Computed values

## MnGa2Al6 (space group #189)
r²SCAN results
bulk modulus: 86 GPa

## Hg3CdTe4 (space group P-43m)
r2SCAN+rVV10 results
bulk modulus: 43 GPa

## HfTi5N4 (space group #12)
r²SCAN results
bulk modulus: 216 GPa

## Li2BaGeSe4 (space group #121)
r2SCAN+rVV10 results
bulk modulus: 38 GPa

## c-BN
r²SCAN results
bulk modulus: 392 GPa
lab value: bulk modulus = 381 GPa (zincblende, single crystal, Brillouin scattering)

## spinel MgSc2Se4 (space group #227)
r²SCAN results
bulk modulus: 63 GPa

## ZrTiAs (space group I4/mmm)
r²SCAN results
bulk modulus: 145 GPa

## chalcopyrite BeSnAs2
r²SCAN results
bulk modulus: 68 GPa

## BaRu2O6 (space group #162)
r²SCAN results
bulk modulus: 100 GPa

## Pa3Ge (space group #221)
r²SCAN results
bulk modulus: 114 GPa

## Ca2Mn3O8 (space group #12)
r2SCAN+U results
bulk modulus: 144 GPa
lab value: bulk modulus = 130 GPa (monoclinic layered, 120 K, high-pressure neutron powder diffraction)

## Ti2N (space group #162)
r²SCAN results
bulk modulus: 212 GPa

## Ba3Cr2O8 (space group #5)
r2SCAN+U results
bulk modulus: 79 GPa

## T2-MgAl2C2
r²SCAN results
bulk modulus: 143 GPa

## FeCo5Ga2 (space group I4/mmm)
r²SCAN results
bulk modulus: 180 GPa

## AgMgGaSe3 (space group Cc)
r²SCAN results
bulk modulus: 53 GPa